When Sc2InYN4 (space group Cmmm) is calculated with DFT-LDA (remark: without LO-TO splitting), the top optical phonon is 639 cm-1.
When Pt2Sn2S6TeSe (space group Cm) is calculated with evGW@r2SCAN, the calculated band gap is 1.63 eV.
When Sn2Nb3Hf (space group Amm2) is calculated with DFT (PBEsol) (remark: doubtful: it relaxed to a cell whose proportions differ from the given one's by over 8%), the density of states within about 0.4 eV of the Fermi level is 0.691 states/eV per atom, the shear modulus (Hill average) is 76.50 GPa, the Young's modulus (Hill average) is 196.8 GPa, the highest zone-centre vibration of the computed cell is 211.3 cm⁻¹, the energy of mixing from Nb2Sn and Hf2Sn in the I4/mmm structure is 18.19 meV/atom and the Poisson's ratio (Hill average) is 0.286.
We ran DFT (r2SCAN) on SnSc2Se4 (space group C2/m) and found that its lowest optical phonon at the zone centre (negative if imaginary) is 50.44 cm⁻¹.
We ran DFT-LDA on CsCl-type RuV and found that its volume is 12.8 Å³/atom. Measurements on it find a volume of 13.50 Å³/atom (diffraction).
When Ti2TaWN2 (space group P4mm) is calculated with LDA (VWN), the density of states within about 0.2 eV of the Fermi level is 0.898 states/eV per atom.
When AlYSc4N6 (space group Amm2) is calculated with DSH, the calculated band gap is 1.40 eV.
When LaGa (space group P21/m) is calculated with HSE03, the density of states within about 0.4 eV of the Fermi level is 0.835 states/eV per atom.
When Ag2Mg2RbKTe4 (space group C222) is calculated with SevenNet-l3i5+D3(BJ) (machine-learned potential), the energy of formation is -0.74 eV/atom.
When AlSb is calculated with hybrid DFT (HSE06), the calculated band gap is 1.82 eV. As measured, AlSb (F-43m) has a band gap of 1.58 eV (sphalerite, 300 K, indirect).
We ran DFT (r2SCAN) on Bi6Ag3PtNi2 (space group R-3) (-0.5% biaxial strain in the (0001) plane) and found that its density of states within about 0.4 eV of the Fermi level is 0.367 states/eV per atom, its energy relative to the unstrained cell is 0.370 meV/atom and its mean in-plane stress, positive in tension is -0.583 GPa.
When Al4AsSbBi2 (space group P2/m) (at 1.5 GPa) is calculated with hybrid DFT (HSE06), the calculated band gap is 0.00 eV.
When TlAuScLi (space group F-43m) is calculated with DFT-LDA, the volume is 17.4 Å³/atom.
We ran DFT (r2SCAN) on PtCuRu2O8 (space group Immm) (-1% biaxial strain in the (100) plane) and found that its lowest optical phonon at the zone centre (negative if imaginary) is 46.88 cm⁻¹.
When PbSc2 (space group P63/mmc) is calculated with DFT (PBEsol), the density of states within about 0.4 eV of the Fermi level is 1.332 states/eV per atom.
We ran hybrid DFT (HSE06) on ScAuO2 (space group P63/mmc) and found that its calculated smallest direct gap is 3.009 eV.